How well do first-principles methods describe C16H16CuN4O8 (P-1)?

Volume
- calculated, r²SCAN+rVV10: 8.98 Å³/atom
- lab: 9.43 Å³/atom (293 K, diffraction)